Calculated properties

SrAuBi2, (100) surface slab, approximately 7 Å thick, indexed in the ordered unit cell, with Ba on the outermost Sr sites; PBEsol (remark: doubtful); density of states within about 0.2 eV of the Fermi level: 0.608 states/eV per atom
Mn5Si [P-62m], (10-10) surface, 7.3 Å film; PBEsol+DMFT; calculated band gap: 0.00 eV
orthorhombic Ru2Co3 [Immm]; HSE06; calculated band gap: 0.00 eV
tetragonal SmAu2Si2 [I4/mmm], (100) facet, slab thickness = 4.3 Å; HSE12s (remark: doubtful: it includes the strain energy of another functional's geometry); surface energy: 0.99 J/m2
BaSi2 [Pnma]; PET-OMat-S (machine-learned potential); formation energy: -0.35 eV/atom; vs experiment: formation enthalpy = -140 kJ/mol, or -0.484 eV/atom (powder, Knudsen effusion vapour pressures)
ZrAu2, (110) surface slab, t ≈ 10 Å, outermost Au atoms replaced with Pd; PBEsol; mean distance to the nearest neighbour: 2.723 Å; height between the outermost atoms: 7.444 Å; distance from a replaced site to the nearest atom of the rest of the film: 2.642 Å
tetragonal LaNiGeN [P4/nmm], neutral Ni antisite on the Ge site (Ni_Ge), 32-site supercell, all Δμ = 0 relative to the elemental phases; LDA (remark: doubtful: it includes the strain energy of another functional's geometry); formation energy: 1.61 eV
rhombohedral KCdN3O6 [R3], Mg at the K position (Mg_K), sublattice concentration 1/4; r2SCAN+D3(BJ); net spin moment of the cell: 1 μB; largest spin moment on one atom: 0.127 μB
MgAg6Bi [P-6m2], neutral Ag vacancy (site 1 of 2), 24-atom cell; TM; density of states within about 0.4 eV of the Fermi level: 0.347 states/eV per atom
orthorhombic RbNa2P [Pmmn]; r2SCAN; volume: 30.0 Å³/atom
tetragonal LaAu2Ag2 [I4/mmm], (100) facet, slab thickness = 6.0 Å; r2SCAN; mean distance to the nearest neighbour: 2.832 Å; distance between the film's outermost nuclei: 3.941 Å; shortest distance between two atoms: 2.728 Å
monoclinic SrY2Te4 [P2/m], neutral Y vacancy (V_Y) (site 1 of 2), cell size N_atoms = 28; r2SCAN (remark: doubtful); net spin moment of the cell: 0.999 μB; largest spin moment on one atom: 0.116 μB
tetragonal Ni4AuGa3 [P4/mmm], neutral Ni antisite on the Ga site (Ni_Ga) (site 2 of 3), cell size N_atoms = 32; r2SCAN; largest shift of a host atom: 0.065 Å
monoclinic Ge2Sb4STe7 [Cm]; HSE12s; calculated gap between filled and empty levels: 0.087 eV
monoclinic Hf12Ga3SiC8 [C2/m], dopant pair: middle; MACE-MPA-0 (machine-learned potential); interaction energy of the pair (negative for attraction): -0.190 eV
tetragonal BaCuN [P42/mmc], Lu at the Ba position (Lu_Ba), sublattice concentration 1/8; r2SCAN; lattice constant a: 3.761 Å; lattice constant c: 7.968 Å; mean distance from the doped site to its 4 nearest neighbours: 2.316 Å; change in volume per atom: -3.591 %
rhombohedral Zn3Ga3Al [R-3]; r2SCAN; lattice constant a: 8.090 Å; lattice constant c: 12.07 Å
tetragonal ordered Hf0.5Zr0.5Ag [P4mm]; rev-vdW-DF2; density of states within about 0.2 eV of the Fermi level: 0.556 states/eV per atom; mean Fermi velocity: 4.667 10⁵ m/s
orthorhombic Sr2Pd4Zn5 [Fmmm], neutral Pd vacancy (V_Pd), 33-site supercell, all Δμ = 0 relative to the elemental phases; r2SCAN+SOC (remark: doubtful: it includes the strain energy of another functional's geometry); formation energy: 1.68 eV
cubic Mn5Cr3Co4Ge4 [P-43m]; LDA (remark: doubtful); net magnetic moment: 0.57 μB/atom
CsGeBrI2 [P1], neutral I-on-Ge antisite, 30-atom cell; B3PW91; largest spin moment on one atom: 0.193 μB
rhombohedral Ti3NbC2N2 [R3m], S at the C position (S_C) (next to 6 Ti), sublattice concentration 1/8; BEEF-vdW (remark: doubtful: it includes the strain energy of another functional's geometry); substitution energy: 0.12 eV
4Hb-tantalum disulfide [P63/mmc], two-dimensional structure, 3L; rVV10; calculated band gap: 0.00 eV
orthorhombic Ta2WMo2 [Fmm2]; PET-MAD-S 1.6 (machine-learned potential); volume: 16.6 Å³/atom
Ca2AgIn [Fm-3m], (110) surface, 10.5 Å film; HISS (remark: doubtful: it includes the strain energy of another functional's geometry); surface energy: 0.59 J/m2
rhombohedral WMoSSe3 [R3m]; TASK; calculated widest gap near the Fermi level: 0.773 eV; calculated gap between filled and empty levels: 0.773 eV
Rh4CuZnGa2 [P4/mmm]; OFR2 (remark: doubtful: the average over energy may be far from the value at the Fermi level itself, and can even change the other way); density of states within about 0.4 eV of the Fermi level: 0.638 states/eV per atom
orthorhombic TaW5Mo6 [Immm], (001) facet, slab thickness = 13.4 Å; r2SCAN; density of states within about 0.2 eV of the Fermi level: 0.578 states/eV per atom
orthorhombic CaHOF [Pmn21]; HLE16; calculated smallest direct gap: 7.523 eV
Ti3AgS6 [P-31c], neutral Ti interstitial, 40-atom cell, from the pure elements; optB88-vdW (remark: doubtful: it includes the strain energy of another functional's geometry); formation energy: -1.45 eV
monoclinic Ca3PbGe2O8 [C2]; SevenNet-0 (machine-learned potential); volume: 15.0 Å³/atom
trigonal ordered In0.5Ga0.5Te [P-3m1]; HSE06+D3; lattice constant a: 4.191 Å; lattice constant c: 17.70 Å; density: 5.425 g/cm³; mean distance to the nearest neighbour: 2.688 Å; mean spacing of the layers: 8.851 Å